formula & space group & system & observed & functional & electron affinity [eV] \\
\hline
zinc-blende InP & F-43m & (110) surface, 16.8 Å film & electron affinity 4.4 eV ((110) face, derived from the photoelectric threshold) & HSE06@PBE & 4.12 \\
ordered W0.5Mo0.5SSe & Cm, no. 8 & ultrathin sheet, 1 layer & - & PBEsol & 4.01 \\